Compound & Symmetry & System & Theory & Remark & Result & experiment \\
\hline
ordered Sc₀.₈In₀.₂N & No. 166 & - & LDA & doubtful: it includes the strain energy of another functional's geometry & enthalpy of formation -1.8 eV/atom & - \\
TiO2 & Pnma & +1.5% shear strain between [100] and [001] & r²SCAN & - & calculated minimum direct band gap 3.775 eV & unstrained TiO2 (anatase, I41/amd): smallest direct gap = 3.5 eV \\
Mn₂AgZn & No. 123 & - & GGA-PBEsol & - & theoretical density 8.334 g cm⁻³; average distance from each atom to its closest neighbor 2.644 angstrom; lattice parameter a 2.740 angstrom; unit-cell edge length c 7.512 angstrom; average nearest-neighbor distance at the 14-coordinate Ag site 2.913 angstrom & - \\
D023 hafnium trialuminide & - & - & TPSS & - & near-Fermi-level density of states (DOS, window half-width ≈ 0.2 eV) 0.282 states/eV per atom & - \\
GeSi3C3Sn & Pm & +1.5% uniaxial strain along [001] & PET-OMat-S (machine-learned potential) & - & atomic volume 14 Å^3/atom & - \\
Cd₃Zn₂S₃Se₂ & No. 160 & - & SevenNet-l3i5 (machine-learned potential) & - & atomic volume 25 Å^3/atom & - \\
β-tungsten diphosphide & - & uniaxial [100] strain of -2.4% & PET-OMAD-S (machine-learned potential) & - & strain energy 5.977 meV/atom; longitudinal stress in uniaxial tension (+) or compression (−) -5.366 GPa & - \\
PtRuNi2Si4 & Pm & - & GGA-PBE & - & theoretical density 8.123 g cm⁻³; average distance from each atom to its closest neighbor 2.360 angstrom; lattice parameter a 5.450 angstrom; unit cell dimension b 3.195 angstrom; unit-cell edge length c 6.175 angstrom; β (conventional cell) 90.47 degrees & - \\
PbAl₂HfO₆ & No. 123 & - & GGA-PBE & - & atomic volume 10 Å^3/atom & - \\
Sc₈InGaAl₂N₁₂ & No. 2 & -3% biaxial strain parallel to (001) & r²SCAN & doubtful & ⟨ε∞⟩ 8.294; isotropically averaged refractive index n(λ → ∞) 2.880 & - \\
rutile germanium oxide & - & Pnnm starting model & HSE06@PBE & - & calculated minimum direct band gap 3.155 eV & band gap = 4.6 eV (rutile, single crystal, spectroscopic ellipsometry) \\
ordered Ge₁.₅Si₁.₅N₄ & No. 6 & +2% biaxial strain parallel to (010) & PBEsol+D3(BJ) & - & calculated electronic band gap 2.9 eV & - \\
titanium orthosilicate & No. 3 & - & rigid-ion Morse (force field) & - & lowest zone-center optical phonon frequency (negative if imaginary) 31.94 1/cm & - \\
SmPd₂Ga₂ & No. 139 & -2% biaxial strain parallel to (110) & LDA (VWN) & - & near-Fermi-level density of states (DOS, window half-width ≈ 0.2 eV) 2.341 states/eV per atom; electron spin polarization in an energy window around EF 77.54 %; maximum atom-resolved spin moment 5.586 μB & - \\
Ru₃Co₅ & No. 25 & +1.5% biaxial strain parallel to (010) & LDA & - & longest center-to-vertex distance in the Co coordination polyhedron 2.627 angstrom; strain component in the direction normal to (010) -0.888 % & - \\
alpha-Fe2O3 & R-3c & spins alternating (10-10) planes & LDA & - & net magnetization 0.0 Bohr magnetons per atom & Fe2O3 (α (hematite), R-3c): saturation moment per atom = 0.002 μB (in a saturating field, along perpendicular to [111], weak ferromagnetic moment of canted antiferromagnet) \\